Simulation summary

formula; space group; system; functional; remark; result; lab value
tetragonal PtS; -; ε_biax = +0.75% in the (001) plane; GFN1-xTB (tight binding); doubtful: it relaxed to a cell whose proportions differ from the given one's by over 8%; lowest q = 0 optical phonon frequency ν_opt (minus sign if imaginary) 76.29 cm^-1; -
tetragonal GeScSbSe4; I-4m2; uniaxial strain ∥ [001]: +2.4%; RPBE; -; "strain energy Es 3.848 meV atom⁻¹; σ (uniaxial, tension positive) 1.885 GPa"; -
monoclinic Sc3Ga2AlN6; Cm; -; AM05; -; conduction-band effective mass 0.33 m₀; -
hexagonal Si3Sb4; P63/m; -; PBEsol; -; "lattice parameter a 10.82 angstrom; lattice parameter c 4.336 angstrom; crystal density 4.311 g/cm3; mean distance to the closest neighbouring atom 2.624 angstrom; minimum first-shell distance around Si 2.606 angstrom; longest center-to-vertex distance in the Si coordination polyhedron 2.654 angstrom"; -
orthorhombic ordered TiGa0.5Al0.5; Cmmm; ε_biax = -1.5% in the (100) plane; r²SCAN; -; "DOS within ~0.2 eV of EF 0.731 states/eV per atom; average electron speed at the Fermi level 3.579 10⁵ m/s"; -
Eu2InAl3; R-3m; -; LDA; -; total magnetic moment per atom 2.3 μB/atom; -
trigonal B3PSb2; P3m1; +2% biaxial strain parallel to (0001), zero out-of-plane strain; PBEsol; -; "mean distance to the closest neighbouring atom 2.127 angstrom; minimum first-shell distance around B 1.943 angstrom; longest center-to-vertex distance in the B coordination polyhedron 2.292 angstrom"; -
beta-Co; -; -; PBE; -; "DOS within ~0.2 eV of EF 1.166 states/eV per atom; average electron speed at the Fermi level 3.767 10⁵ m/s; spin polarization ratio near the Fermi energy -73.71 %; maximum site-projected spin moment 1.741 μ_B; Hill shear modulus 104.7 GPa; VRH Young's modulus 270.2 GPa"; "Young's modulus 199.7 GPa (β (fcc), 298 K); Co (P63/mmc): shear modulus 74.82 GPa (polycrystal, 298 K); Co (cubic close-packed (fcc), nanocrystalline, Fm-3m): ordered moment 1.8 μB (film, 21.6 nm, for Co, 300 K, SQUID magnetometry)"
tetragonal Ca4AlBi; P4mm; -; PET-MAD-S 1.6 (machine-learned potential); -; "Hill shear modulus 16.71 GPa; VRH Young's modulus 42.12 GPa; elastic stiffness c11 37.69 GPa; elastic stiffness c12 21.00 GPa; elastic stiffness c13 21.93 GPa; elastic stiffness c33 67.37 GPa"; -
PtS2; -; 2D sheet; PBE; without LO-TO splitting; ω_max(Γ) 325 cm^-1; -
NiAs-type BaO; P63/mmc; ε_biax = +1% in the (0001) plane; MACE-MPA-0 (machine-learned potential); -; volume 22 Å³ per atom; -
wurtzite GaP; P63mc; -; HSE06@PBE; -; theoretical minimum direct band gap 2.026 eV; GaP (P63mc): band gap 2.19 eV (nanostructure, film, 10 K, photoluminescence excitation)